Computed values

r²SCAN gives orthorhombic Pd2Pt2Cd8Mg3Zn in Fmm2, No. 42 (remark: doubtful: it includes the strain energy of another functional's geometry) a formation energy from the elements of -0.3 eV atom⁻¹.

r²SCAN predicts that LuScSiGeO7 in P1 (remark: doubtful: it includes the strain energy of another functional's geometry) has a mixing enthalpy with respect to C2 LuScSi2O7 and C2 LuScGe2O7 of 6.446 meV/atom.

GGA-PBE predicts that the (10-10) surface of VMoN2 in P-3m1 (7.3 Å film) has an average DOS within approximately ±0.2 eV of the Fermi level of 0.659 states/eV per atom.

GGA-PBE gives the (100) surface of LaNiGa2 in Cmmm (10.7 Å film) a surface energy σ of 1.2 J/m2.

PBE+D3(BJ) gives an atomically thin sheet of 3R-MoS2 (4 layers) a cleavage energy of 0.6 J/m2.

Experiment gives Ni (Fm-3m) an ordered moment of 0.62 μB (for Ni, neutron scattering). GGA-PBE gives hcp Ni in P63/mmc an average DOS within approximately ±0.2 eV of the Fermi level of 2.068 states/eV per atom, a mean Fermi speed of 2.070 10⁵ m/s, a spin polarization P close to the Fermi level of -83.64 % and a maximum site-projected spin moment of 0.624 μB.

MACE-MPA-0 (machine-learned potential) predicts that Hf3CoPd2Ge3 in Amm2 has a formation energy from the elements of -0.8 eV atom⁻¹.

GGA-PBE gives the (11-20) surface of Cd3Hg2S4Se in R3m (6.4 Å film) an electron affinity of 4.4 eV.